Simulation summary

formula & space group & case & theory & remark & calculated energy gap [eV] & lab value \\
\hline
CdCl$_4$O$_2$Y$_2$ & P2$_1$/m & - & hybrid DFT (HSE06) & - & 5.4 & - \\
beta-NaFeO2-type GaLiS$_2$ & - & - & an optimally tuned hybrid with spin-orbit coupling & - & 5.1 & band gap = 4.15 eV \\
FeVMoO7 & R3 & - & r2SCAN+U & - & 2.7 & - \\
AsBa$_2$Br & R$\bar{3}$m & start: r²SCAN & GW (G0W0@r2SCAN) & - & 2.3 & - \\
AcO$_6$Ra$_2$Sb & R$\bar{3}$ & - & hybrid DFT (HSE06) & - & 5.0 & - \\
C$_2$Li$_2$MgO$_6$ & P$\bar{1}$ & - & hybrid DFT (HSE06) & - & 7.3 & - \\
C$_4$Li$_9$N$_{11}$ & I$\bar{4}$ & - & GW (G0W0@HSE06) & - & 7.0 & - \\
CsS$_3$Ta & Cmc2$_1$ & - & hybrid DFT (HSE06) & - & 1.3 & - \\
As$_2$Ni$_3$Pd$_3$Si & P$\bar{6}$2m & - & DFT (r2SCAN) & - & 0.0 & - \\
perovskite CaH$_3$Rb & - & - & DFT (PBE) & - & 3.3 & - \\
ErYN2 & R-3m & - & hybrid DFT (HSE06) & 4f levels left out & 1.0 & - \\
RbCdBr3 & P63/mmc & - & hybrid DFT (HSE06) & - & 4.0 & - \\
CuF$_6$KMn & C2/c & - & DFT (PBEsol) & - & 0.0 & - \\
LiBF4 & Cc & - & PBE0 & - & 11.2 & - \\
AlNaSi & F$\bar{4}$3m & - & hybrid DFT (HSE06) & - & 0.8 & AlNaSi (P4/nmm): band gap = 0 eV (a metal, no gap) \\
CsTl3F4 & Pm & - & DFT (r2SCAN) & - & 3.4 & - \\
H$_2$NaPdRb & P4/nmm & - & evGW0 & - & 1.3 & - \\
MgNiO$_2$ & P2/m & - & r2SCAN+U & - & 3.9 & - \\
LiNbS$_4$Sr & I$\bar{4}$ & - & r2SCANh & - & 2.4 & - \\
TbNi2Al5 & Immm & - & DFT (r2SCAN) & 4f levels left out & 0.0 & - \\
CdSO4 & I41/amd & - & hybrid DFT (HSE06) & - & 5.4 & - \\
CsORb & F$\bar{4}$3m & - & hybrid DFT (HSE06) & - & 2.7 & - \\
Ca$_3$NeO$_4$Tl$_2$ & R$\bar{3}$m & - & hybrid DFT (HSE06) & - & 2.7 & - \\
Li$_2$NiP & P6$_3$/mmc & - & DFT (r2SCAN) & - & 0.0 & - \\